NbMoS4 (space group Cm), P dopant on a S site (PS) (site 3 of 4), 1 in 24
functional: r2SCAN+D3(BJ)
density of states within about 0.4 eV of the Fermi level: 0.490 states/eV per atom

PbO, ultrathin sheet
functional: r2SCAN+rVV10
electron affinity: 1.83 eV

ordered ZrS1.5Se0.5 (space group P3m1), neutral Zr interstitial (Zr_{i}), 24-atom cell
functional: PBE+D3(BJ)
density of states within about 0.4 eV of the Fermi level: 0.470 states/eV per atom

TiMoS4 (space group P-6m2), neutral Mo on the Ti site (MoTi), 24-atom cell
functional: PBE+D3(BJ)
density of states within about 0.4 eV of the Fermi level: 0.342 states/eV per atom

ordered K0.5Li0.5NbO3 (space group C2)
functional: PBEsol
remark: doubtful
hole mass (harmonic mean over directions): 1.714 m_e

ordered CdSnAs0.5P1.5 (space group C2), neutral As on the Cd site (AsCd), 32-atom cell
functional: HSE06
remark: doubtful
net spin moment of the cell: 0.023 μB
largest spin moment on one atom: 0.002 μB

CaCd2C3N6 (space group C2/m), (0 1 0)-oriented surface, 5.3 Å film
functional: SCAN
theoretical smallest direct gap: 2.810 eV

Ca2NBr (space group R-3m), (11-20)-oriented surface, 5.5 Å film
functional: PBE+D4
electron affinity: 2.32 eV

ordered MoS1.5Se0.5 (space group Cm), ultrathin sheet, 2 layers
functional: rVV10
remark: doubtful
electron affinity: 4.76 eV

CrIBr2, sheet
functional: r2SCAN
electron affinity: 4.53 eV

Sc2AlN3 (space group Immm)
functional: PET-OMat-S (machine-learned potential)
volume: 10.6 Å³ per atom

rock-salt MnO (space group Fm-3m)
functional: PET-OMat-S (machine-learned potential)
remark: not the ground state
volume: 11.5 Å³ per atom
measured: volume 10.98 Å³/atom (diffraction)

BaN2 (space group C2/c)
functional: MACE-MPA-0 (machine-learned potential)
formation energy: -0.60 eV per atom
measured: formation enthalpy -41 kcal/mol (298 K)

Cs2ReCl6 (space group Fm-3m), neutral vacancy on the Cs sublattice (VCs), 36-atom cell, from the pure elements
functional: r2SCAN
formation energy: 5.03 eV

ordered Si0.75Ge0.25O2 (space group R-3)
functional: PBEsol
theoretical widest gap near the Fermi level: 2.868 eV
theoretical gap between filled and empty levels: 2.868 eV

HfSi3O8 (space group P2/m), N dopant on an O site (NO) (site 2 of 4), 6.25% N
functional: PBE
net spin moment of the cell: 0.979 μB